DFT results

orthorhombic Hf4Zr2TiCrN4 (Imm2) | HISS | mean atomic volume: 15 Å3/atom
LaPdMnGe2 (I-4m2), +2% biaxial strain in the (110) plane | SevenNet-0 (machine-learned potential) | mean atomic volume: 20 Å3/atom
orthorhombic YInO3 (Pnma), pressure: 6 GPa | hybrid DFT (HSE06) | mean atomic volume: 12 Å3/atom [lab value: YInO3 (P63cm) at ambient pressure: volume 13.86 Å³/atom (diffraction)]
rhombohedral LaF2I (R-3m) | PBEsol+D3 | mean atomic volume: 21 Å3/atom
rhombohedral LaNiAl4Ge2 (R-3m), +1% (0001) biaxial strain | DFT (r2SCAN) | mean atomic volume: 20 Å3/atom
tetragonal ScPt2Ga (I-4m2) | DFT-PBEsol | mean atomic volume: 16 Å3/atom
cubic MgAuSb (F-43m) | DFT (r2SCAN) | mean atomic volume: 23 Å3/atom
InGa5Te3Se3 (Cm), -2% uniaxial strain along [010] | rVV10 | mean atomic volume: 29 Å3/atom
orthorhombic tridymite (SiO2) (C2221), -2% strain applied along the [001] axis | DFT-PBEsol | mean atomic volume: 15 Å3/atom [lab value: unstrained SiO2 (C2221): volume 15.08 Å³/atom (diffraction)]
orthorhombic Cu2ZnSiS4 (Pmn21), +0.75% strain applied along the [001] axis | PET-MAD-S 1.6 (machine-learned potential) | mean atomic volume: 18 Å3/atom [lab value: unstrained Cu2ZnSiS4 (Pmn21): volume 18.26 Å³/atom (296 K, diffraction)]
tetragonal BeCdSn2As4 (I-42m) | DFT (r2SCAN) | mean atomic volume: 25 Å3/atom
tetragonal Ba3Lu2S6 (I4/mmm) | MACE-MPA-0 (machine-learned potential) | mean atomic volume: 30 Å3/atom
rhombohedral Hf5Si (R32) | vdW-DF2 | mean atomic volume: 22 Å3/atom
rhombohedral RbLi2BiCl6 (R-3) | AM05 | mean atomic volume: 29 Å3/atom
cubic ZrIr7 (Fm-3m) | OFR2 | mean atomic volume: 15 Å3/atom
monoclinic BaBiO3 (C2/m), +1% (001) biaxial strain | DFT-PBEsol | mean atomic volume: 17 Å3/atom [lab value: unstrained BaBiO3 (C2/m): volume 16.35 Å³/atom (diffraction)]